Cs2SrTaO3F3 (#160) by a fit to the RPA's screening (on r2SCAN's bands) → screening parameter μ 1.36 Å⁻¹
Ir2Si2O7 (#12) by HSE06 → calculated VBM–CBM gap 2.89 eV
ZrPtGe (#189) by r²SCAN → magnetization M 0.00 μB/atom
Bi2Ti2O7 (I-42d) by PBEsol → cell volume per atom 12.7 Å3/atom
CsZr4O3N3 (#11) by r²SCAN → incompressibility 90 GPa
La10Os7Ir3Si10 (#25) by r²SCAN → magnetization M 0.00 μB/atom
LiHf2ZrRu2Ir3Al2Si (#44), (0 1 1) surface plane by r²SCAN (remark: may be polar) → specific surface energy 2.21 J m-2
pyrochlore Er2Pt2O7 by HSE06 (remark: 4f levels left out) → calculated lowest direct bandgap 3.73 eV, calculated fundamental gap including spin–orbit effects 3.16 eV
Ni2Pd4Pt3 (I4mm), interstitial H by r²SCAN → interstitial hydrogen binding energy 0.09 eV, change in cell volume induced by one extra hydrogen atom 3.6 Å³, change in total cell magnetisation on addition of one hydrogen atom -0.67 Bohr magnetons, loss of net moment upon insertion of a single hydrogen atom 0.67 Bohr magnetons
Mo6PtZn3N2 (#155), neutral missing N atom by r²SCAN → vacancy-induced change in total magnetic moment 0.00 Bohr magnetons
Al15Ti8IrO40 (#1), (1 -2 0) surface plane by r²SCAN → specific surface energy 1.28 J m-2
tetragonal sodium borohydride (#137) by G0W0 from r2SCAN → calculated G₀W₀ quasiparticle band gap 9.75 eV
Li4TeO5 (#2), ion: O, by: vacancy, directions: 1 by a learned potential (on structures that it relaxed and DFT didn't) → ML-potential V_O hopping barrier E_mig for the easiest percolating pathway 2.15 eV
Mg4Zn3O7 (#12) by r²SCAN → calculated density 5.07 g/cc, energy relative to competing phases 39 meV atom⁻¹, E_coh per atom 4.59 eV atom⁻¹
Hf2Ti6N8Te (#139), He interstitial by r²SCAN → change in total cell magnetisation on addition of one helium atom 0.00 Bohr magnetons
WNiPt (#15) by r²SCAN → ΔE_f -0.18 eV atom⁻¹
Zn2ReAs3O13 (P-3) by HSE06 → calculated VBM–CBM gap 3.98 eV
orthorhombic inverse perovskite Sr3SiO, nonmagnetic calculation by HSE06 → calculated lowest direct bandgap 1.43 eV, calculated density 3.92 g/cc [experiment: Sr3SiO (Pnma): optical gap 0.84 eV (from a Tauc plot for a direct gap, at room temperature, by diffuse reflectance, on a pressed powder)]
Pb2Ge(SeO3)4 (#14) by G0W0 from r2SCAN (with r2SCAN's spin-orbit coupling added) → calculated min. direct gap (G0W0, incl. SOC) 5.40 eV, calculated ΔE_g (direct minus fundamental, SOC-corrected G0W0) 0.15 eV
Ta3W (#71), (1 1 2) surface plane by r²SCAN → specific surface energy 2.81 J m-2
K12(AsO5)(AsO4)3 (#1) by r2SCAN+rVV10 → magnetization M 0.00 μB/atom
Ca6Ag2SbTe9 (P-31m) by r²SCAN → ΔE_f -1.22 eV atom⁻¹
GaN (P6cc), (11-20) surface by r²SCAN → specific surface energy 1.08 J m-2
Ba2CdO3 (#44), (0 1 0) surface plane by HSE06, as a correction to r2SCAN+rVV10 → IP (HSE06) 3.38 eV, hybrid-functional (HSE06) electron affinity at the most stable facet 1.12 eV
Zn2Ga2S5 (#5), (2 0 1) surface plane by r²SCAN → specific surface energy 0.55 J m-2
BaRuIrB2 (#119) by r²SCAN → cell volume per atom 18.0 Å3/atom
cubic cadmium telluride, (1 0 0) surface plane by r²SCAN → specific surface energy 0.35 J m-2
Zr2Si3 (#51), (1 1 0) surface plane by r²SCAN → workfunction 4.11 eV
HgIn15O24 (P1) by r²SCAN → ΔE_f -1.73 eV atom⁻¹
In2GaAs3 (#156) by r²SCAN → cell volume per atom 26.6 Å3/atom
CuAlSnS4 (#82), (0 0 1) surface plane by r²SCAN → specific surface energy 0.63 J m-2
ZnBe4Te5 (#160) by r²SCAN → calculated density 5.16 g/cc, energy relative to competing phases 19 meV atom⁻¹, E_coh per atom 3.27 eV atom⁻¹